First-principles data

r²SCAN gives GdNi4In in F-43m, No. 216 a density of 9.77 g/cm³, an energy above competing phases of -10 meV/atom, a cohesive energy of 4.51 eV/atom and a states at Fermi level of 0.65 per eV per atom.

G0W0 with the Bethe-Salpeter equation (from r2SCAN) predicts that DyHfF7 in P21, No. 4 (remark: 4f levels left out) has a calculated optical gap by G0W0 and the Bethe-Salpeter equation of 9.20 eV, an energy of the lowest direct exciton by G0W0 and the Bethe-Salpeter equation of 9.24 eV and a calculated binding energy of the exciton that the optical gap counts of 2.31 eV.

r²SCAN gives Ca4Ir6O19 in I23 a largest atomic moment of 0.64 μB, a magnetisation of 0.00 T, a size of the spin polarisation at Fermi level of 0.00 % and a lead of parallel spins over the best other order of -31 meV per magnetic atom.

r²SCAN gives the (10-10) surface of La7Ti8RuSb8O48 in P312 (remark: may be polar) a surface energy of 1.22 J/m2.

vdW-DF-cx gives PtS(0001) in R-3m, No. 166 a surface energy of 0.32 J/m2.

r²SCAN gives Ba24CoSn7O40(110) in I-4, No. 82 a surface energy of 0.67 J/m2.

r²SCAN predicts that LaRu2Ge2 in I4/mmm, No. 139 has a shear modulus of 66 GPa and a Young's modulus of 168 GPa.

r2SCAN+U predicts that perovskite NdCrO3 has a volume of 11.6 Å³/atom. When it is measured, the volume is 11.43 Å³/atom (diffraction).

r²SCAN gives TiNb4C4 in C2/m a volume of 12.1 Å³/atom.

r²SCAN predicts that BaPd3Tl2(0001) in P6mm, No. 183 has a surface energy of 0.88 J/m2.

HSE06 predicts that Mg2V2O7 in C2/m, No. 12 has a volume of 12.1 Å³/atom. As measured, Mg2V2O7 (P-1) has a volume of 12.13 Å³/atom (diffraction).

r2SCAN, from the Fermi surface predicts that B19 MoRh has a mean plasma frequency of 6.96 eV.

r2SCANh gives Be16Ge15CAs32 in P-4, No. 81 a volume of 19.3 Å³/atom.

r2SCANh gives sanmartinite (ZnWO4) a volume of 10.9 Å³/atom. In the lab, it shows a volume of 11.03 Å³/atom (diffraction).

r²SCAN gives TiSi2O6 in C2/c, No. 15 a shear modulus of 72 GPa and a Young's modulus of 178 GPa.

r²SCAN predicts that the (221) surface of ZrRh in Pm-3m has a work function of 3.51 eV.